rVV10 gives Sn2Ge2SSe3 (Pm) (-1.5% biaxial strain in the (001) plane) a conduction-band effective mass of 0.26 m_e.

SevenNet-l3i5 (machine-learned potential) gives NiW2 intermetallic (Fm-3m) (remark: without LO-TO splitting) a highest optical phonon frequency at Γ of 228 cm^-1.

DFT-LDA gives Sc2BiFeO6 (scandium bismuth iron oxide) (Cm) (remark: doubtful) a m_h* (harmonic average over directions) of 2.018 m_e.

DFT-LDA gives Ba2ZrSnO6 (P4/mmm) (+3% uniaxial strain along [001], other dimensions held) (remark: doubtful) a m_h* (harmonic average over directions) of 1.366 m_e.

r2SCAN meta-GGA gives CoNi3 (Cmmm) an average DOS within approximately ±0.2 eV of the Fermi level of 0.980 states/eV per atom, a mean Fermi velocity ⟨v_F⟩ of 3.117 10⁵ m/s, a spin polarization near the Fermi level of -73.50 % and a largest local magnetic moment (spin contribution) of 1.915 μ_B. Measurements on CoNi3 (alloy, Fm-3m) find an ordered moment of 1.9 μB (for Co, neutron diffuse scattering).

rev-vdW-DF2 predicts that Pb4SSe3 (Pmm2) has a calculated density of 7.952 g/cm³, a mean nearest-neighbor separation of 3.029 Å, a unit-cell parameter a of 4.319 Å, a length of lattice vector b of 12.27 Å, a lattice parameter c of 4.325 Å and a mean Pb-site bond distance (CN = 3) of 3.038 Å.

HSEsol gives KBi2TaO6 (potassium bismuth tantalum oxide) (P4mm) a computed smallest direct gap of 2.799 eV.

PBE+D3(BJ) gives In4Te2SeS (P3m1) (-4.5% isotropic strain within the (0001) plane) a unit-cell parameter a of 3.957 Å, a lattice parameter c of 17.47 Å, a calculated density of 5.787 g/cm³, a mean nearest-neighbor separation of 2.693 Å, a minimum distance from S to its nearest neighbors of 2.559 Å and a longest S bond length in the first coordination shell of 2.559 Å.

SevenNet-l3i5+D3(BJ) (machine-learned potential) gives GaAl2N3 (gallium aluminum nitride) (Immm) (-1% isotropic strain within the (001) plane) a mean atomic volume of 8 Å3/atom.

DFT-LDA gives FeCoNi2 intermetallic (Fm-3m) a computed bandgap energy of 0.0 eV.

GW (G0W0 from PBE) predicts that wurtzite gallium phosphide (P6_3mc) (+1% isotropic strain within the (0001) plane) has a computed bandgap energy of 1.7 eV. When GaP (P63mc) is measured, the band gap is 2.19 eV (nanostructure, film, 10 K, photoluminescence excitation).

PBE+U predicts that Sr2Sc2CoO6 (strontium scandium cobalt oxide) (Cmce) has a unit-cell parameter a of 5.118 Å, a length of lattice vector b of 21.68 Å and a lattice parameter c of 5.829 Å.

SevenNet-0 (machine-learned potential) predicts that TiMo intermetallic (Pm-3m) has a speed of sound (longitudinal, polycrystalline) of 5.631 km s⁻¹, a shear sound speed (polycrystalline) of 2.156 km s⁻¹ and a Θ_D (elastic) of 290.1 K.

r2SCAN meta-GGA gives W4SeTe7 (P3m1) (remark: doubtful: it includes the strain energy of another functional's geometry) an enthalpy of formation of -0.2 eV atom⁻¹.

rSCAN predicts that hcp Pt (P63/mmc) (remark: doubtful: it includes the strain energy of another functional's geometry) has an E − E_fcc of 68.49 meV atom⁻¹.

PET-MAD-S 1.6 (machine-learned potential) gives Na2MgZnAs2 (sodium magnesium zinc arsenide) (P-4m2) a mean atomic volume of 21 Å3/atom.

SevenNet-l3i5+D3(BJ) (machine-learned potential) gives La2CH2 (I-4m2) (at 8 gigapascals) a mean atomic volume of 20 Å3/atom.

PBE+D3(BJ) predicts that CdMg3O4 (P4mm) has a mean atomic volume of 12 Å3/atom.

MACE-MPA-0 (machine-learned potential) predicts that SrPbSn intermetallic (P6_3/mmc) has an arithmetic mean of the Voigt and Reuss shear moduli of 11.49 GPa, an isotropic Young's modulus in the Voigt–Reuss–Hill (VRH) scheme of 30.63 GPa, an elastic stiffness c11 of 42.86 GPa, an elastic stiffness c12 of 26.16 GPa, an elastic stiffness c13 of 25.17 GPa and an elastic stiffness c33 of 36.94 GPa.

DFT (PBE) predicts that chalcopyrite silver aluminum selenide (-1.5% isotropic strain within the (110) plane) has a strain along the (110) plane normal of 1.433 %.

PET-OMat-S (machine-learned potential) gives Ni3ZnN (nickel zinc nitride) (Pm-3m) (cell parameters taken from Mn3ZnN) (remark: without LO-TO splitting) a highest optical phonon frequency at Γ of 547 cm^-1.

WC predicts that ScMg2Se3F (P-6m2) (+3% biaxial strain in the (0001) plane) has a total energy per atom referenced to zero strain of 17.17 meV atom⁻¹ and an average in-plane stress (tensile positive) of 4.818 GPa.

DFT (PBE) gives SnPb3Se4 (tin lead selenide) (Cmmm) a mean atomic volume of 29 Å3/atom.

r2SCAN meta-GGA gives Lu2Ge2O5 (P-3m1) (at 4.5 gigapascals) a conduction-band effective mass of 0.38 m_e.